How well do first-principles methods describe C10H8F3NO (P-1)?

Volume
- calculated, r²SCAN+rVV10: 9.31 Å³/atom
- measured: 10.44 Å³/atom (273 K, diffraction)